How well do first-principles methods describe YCu (Pm-3m)?

C11. Calculations give 114.1 GPa with DFT-PBE, 123.6 GPa with DFT-PBEsol, 110.9 GPa with PET-OMat-S (machine-learned potential), 130.9 GPa with AM05, 123.5 GPa with DFT-r2SCAN, 102.4 GPa with SevenNet-l3i5 (machine-learned potential), 111.9 GPa with PET-OMAD-S (machine-learned potential), 117.4 GPa with PET-MAD-S 1.6 (machine-learned potential), 116.7 GPa with rVV10 and 108.3 GPa with MACE-MPA-0 (machine-learned potential). Experiment gives 113.4 GPa (300 K, experiment quoted from Morris et al. 2004) and 116 GPa.

Melting point. Calculations give 1217 K with DFT-PBEsol. Measurements give 1220 K (B2) and 1208 K.

Formation energy. Calculations give -0.24 eV/atom with RPA, on the r²SCAN structure, -0.283 eV/atom with BEEF-vdW, with its ensemble's spread, -0.224 eV/atom with DFT-HSE06, -0.224 eV/atom with DFT-PBEsol, -0.229 eV/atom with PET-OMAD-S (machine-learned potential), -0.255 eV/atom with revPBE, -0.254 eV/atom with DFT-PBE, -0.203 eV/atom with MS2, -0.238 eV/atom with DFT (LDA), -0.205 eV/atom with r²SCAN+D3, -0.277 eV/atom with rVV10, -0.215 eV/atom with PBE0, -0.245 eV/atom with MACE-MPA-0 (a learned potential that was trained on PBE), at its own relaxed structure and not DFT's and -0.222 eV/atom with DFT-r2SCAN. Experiment gives -39 kJ/mol, or -0.2 eV/atom (formation enthalpy).

C12. Calculations give 49.9 GPa with DFT-r2SCAN, 54.7 GPa with DFT-PBEsol, 52.38 GPa with MACE-MPA-0 (machine-learned potential), 51.26 GPa with rVV10, 47.79 GPa with DFT-PBE, 46.55 GPa with PET-MAD-S 1.6 (machine-learned potential), 60.44 GPa with AM05, 52.75 GPa with SevenNet-l3i5 (machine-learned potential), 52.62 GPa with PET-OMAD-S (machine-learned potential) and 49.16 GPa with PET-OMat-S (machine-learned potential). Measurements give 48.4 GPa (300 K, experiment quoted from Morris et al. 2004).

Band gap. Calculations give 0.00 eV with LDA (VWN), 0.00 eV with optB88-vdW, 0.00 eV with DFT (LDA), 0.00 eV with r²SCAN+rVV10, 0.00 eV with SCAN+rVV10, 0.00 eV with rVV10, 0.00 eV with DFT-r2SCAN, 0.00 eV with MS2, 0.00 eV with LAK, 0.00 eV with DFT-PBE, 0.00 eV with PW91, 0.00 eV with DFT-HSE06, 0.00 eV with DFT-PBEsol and 0.00 eV with BLYP. In the lab it is 0 eV (B2 (CsCl type), a metal, no gap).

C44. Calculations give 45.72 GPa with AM05, 40.28 GPa with DFT-PBEsol, 39.76 GPa with MACE-MPA-0 (machine-learned potential), 35.55 GPa with PET-OMat-S (machine-learned potential), 37.05 GPa with DFT-r2SCAN, 36.68 GPa with PET-OMAD-S (machine-learned potential), 31.12 GPa with PET-MAD-S 1.6 (machine-learned potential), 36.5 GPa with DFT-PBE, 35.8 GPa with rVV10 and 23.36 GPa with SevenNet-l3i5 (machine-learned potential). Experiment gives 32.3 GPa (300 K, experiment quoted from Morris et al. 2004).